Compound & Space group & Case & Functional & Remark & Result & experiment \\
\hline
Pd-Ru compound Pd5Ru & Cmmm, #65 & - & SevenNet-0 (machine-learned potential) & - & formation energy 0.14 eV atom⁻¹ & - \\
rock-salt CdTe & Fm-3m & - & r2SCAN & - & V/N 28.2 Å3/atom & CdTe (F-43m): volume = 34.01 Å³/atom (diffraction) \\
Co-Pb compound CoPb2 & I4/mcm, #140 & - & PBEsol & - & formation energy 0.26 eV atom⁻¹ & - \\
Cu-Pd-Au-Sn compound Cu2PdAuSn2 & I4mm, #107 & 1 + 1 superlattice & MACE-MPA-0 (machine-learned potential) & - & V/N 18.1 Å3/atom & - \\
TaWRu4In2 & R-3m & 2 + 2 superlattice & PBEsol & - & density of states within about 0.4 eV of the Fermi energy 0.797 states/eV per atom & - \\
Zr-Pd-Au-Ga compound Zr2PdAuGa2 & P-6m2, #187 & 1 + 1 superlattice & mBEEF & - & density of states within about 0.4 eV of the Fermi energy 0.577 states/eV per atom & - \\
RbKH2S2O6 & P1, #1 & 1 + 1 superlattice & MACE-MPA-0+D3(BJ) (machine-learned potential) & - & V/N 14.8 Å3/atom & - \\
Hf3Zr3Ru4Ir2 & P4/mmm & 1 + 1 superlattice & PBEsol & - & computed band gap 0.00 eV & - \\
AgPO2 & Pm, #6 & - & HLE17 & - & conduction-band effective mass 0.74 m₀ & - \\
Mn2Al4GaGe & P-6m2 & 1 + 1 superlattice & EV93 & - & net magnetization 0.19 Bohr magnetons per atom & - \\
zirconium tin oxide ZrSnO4 & P-4m2, #115 & 1 + 1 superlattice & TASK & - & computed band gap 3.44 eV & - \\
Co2PtPdCu2 & P-4m2 & - & PBEsol & - & formation energy 0.55 eV atom⁻¹ & - \\
zirconium ruthenium silicide ZrRu2Si2 & I4/mmm, #139 & - & PBEsol & - & V/N 15.3 Å3/atom & - \\
Hf-Zr-Ti-In compound HfZr3Ti3In & P-6m2, #187 & 1 + 1 superlattice & PBEsol & - & formation energy -0.02 eV atom⁻¹ & - \\
TaNbCSe2 & - & isolated sheet, two layers, parallel, Se over Se & v2-sregTM & doubtful & E_vac − E_F 5.15 eV & - \\
ZnIn2GeAs2P2 & P-421m & 2 + 2 superlattice & HSE06 & - & ρ_calc 4.985 g cm⁻³; average nearest-neighbor distance 2.445 angstrom; unit-cell edge length a 5.787 angstrom; cell parameter along the c axis 11.53 angstrom; average bond length from As to its 4 closest atoms 2.536 angstrom; average bond length from P to its 4 closest atoms 2.475 angstrom & - \\